Crystal	Space group	Theory	Atomic volume [Å3/atom]	measured
Ta5Si11	C222	r2SCAN	14.4	-
GeSi2Te4S2	I-42d	r2SCAN	30.4	-
Cs3Ta2As4O12Cl	P21/m	r2SCAN	20.6	-
tetragonal rubidium calcium tin oxide Rb2CaSnO4	I-4, tetragonal	HSE06	20.8	-
orthorhombic Ca3 N1 Sb1	Cmcm, orthorhombic	r2SCAN	23.8	Ca3 N1 Sb1 (Pm-3m): volume = 22.87 Å³/atom (diffraction)
HoIrIn	P-62m	r2SCAN	20.9	-
rhombohedral samarium aluminum oxide Sm3AlO6	R-3, rhombohedral	r2SCAN+rVV10	13.8	-
Ba2AgGaO4	P4/mmm	r2SCAN	16.5	-
rhombohedral rubidium actinium telluride RbAcTe2	R-3m, rhombohedral	HSE06	43.9	-
trigonal strontium ruthenium oxide Sr6Ru3O14	P3, trigonal	r2SCAN+rVV10	15.1	-
orthorhombic magnesium cadmium oxide Mg7Cd2O9	Immm, orthorhombic	r2SCAN	10.2	-
monoclinic Ag2 Bi2 Ca2 Ge2 H2 O2 S7	P21/m, monoclinic	r2SCAN+rVV10	18.8	-